Computed values

Q: What does r²SCAN give for TaFe [Pm-3m]?
A: The calculated VBM–CBM gap is 0.00 eV.

Task: estimate the PBEsol+DMFT at 600 K, paramagnetic result for tetragonal BaSrVO4 [P4/nmm, No. 129] (double counting: following, kelvin: 600).
Answer: DMFT spectral gap in the paramagnetic state 0.0 eV, DMFT mass enhancement 4.4, Sommerfeld coefficient γ per formula unit from DMFT 30.0 mJ/(mol K²), max. long-lived local moment mz (DMFT, PM phase) 0.9 Bohr magnetons and largest equal-time local moment ⟨m_z²⟩^(1/2) from dynamical mean-field theory (DMFT) 1.56 Bohr magnetons

Task: estimate the r2SCAN+rVV10 result for CeCdF6 [P42/m].
Answer: V/N 13.5 Å³/atom

Q: What does PBEsol+DMFT on the frontier bands at 600 K, paramagnetic give for CoTeO3 [Pnma] (kelvin: 600)?
A: The band gap in the paramagnetic state (frontier-band DMFT) is 1.7 eV, the long-lived local moment along one axis from paramagnetic DMFT on the frontier bands is 3 Bohr magnetons and the single-axis instantaneous local moment (frontier-band DMFT) is 2.99 Bohr magnetons.

Q: What does GGA-PBE give for tetragonal BaS3 [P-421m, No. 113]?
A: The V/N is 25.5 Å³/atom.
In experiments on BaS3 (P21212), the volume is 24.16 Å³/atom (diffraction).

Task: estimate the r2SCANh result for monoclinic CsAgCoF6 [C2/c, No. 15].
Answer: magnetic moment per atom 0.00 μB/atom

Task: estimate the HSE result for alpha-RbN3 [I4/mcm].
Answer: magnetic moment per atom 0.00 μB/atom

Q: What does r²SCAN give for triclinic Ca(ClO4)2 [P-1, No. 2]?
A: The magnetic moment per atom is 0.00 μB/atom.

Task: estimate the r²SCAN result for GdSb [Fm-3m].
Answer: bulk modulus K 61 GPa

Task: estimate the r²SCAN result for cubic MnSc2S4 [Fd-3m, No. 227].
Answer: maximum spin polarization of the current over all directions 0.0 %, max. AM spin splitting 0.00 eV and average altermagnetic spin splitting 0.000 eV

Q: What does GGA-PBE give for orthorhombic TiMn6Ge6 [Immm, No. 71]?
A: The magnetic moment per atom is 0.93 μB/atom.

Q: What does r2SCAN+rVV10 give for orthorhombic AlOBr [Pmmn, No. 59]?
A: The crystallographic density Dx is 4.15 g cm⁻³, the E_hull (compound itself excluded from the hull) is 50 meV/atom and the E_coh is 5.07 eV per atom.

Task: estimate the r²SCAN result for trigonal Sr6Au2N3Cl [P-3m1, No. 164].
Answer: enthalpy of formation -1.05 eV per atom

Q: What does DD-r2SCANH give for ferruccite (NaBF4) [Cmcm, No. 63]?
A: The calculated VBM–CBM gap is 15.49 eV.

Q: What does r2SCAN+rVV10 give for rock-salt PbSe [Fm-3m]?
A: The crystallographic density Dx is 8.21 g cm⁻³, the E_hull (compound itself excluded from the hull) is -358 meV/atom and the E_coh is 3.57 eV per atom.
As measured, it has a density of 8.274 g/cm³ (NaCl type, 300 K) and a cohesive energy of 523 kJ/mol (heats of formation).

Task: estimate the r2SCAN+rVV10 result for monoclinic LuAl3Se6 [C2/m, No. 12].
Answer: magnetic moment per atom 0.00 μB/atom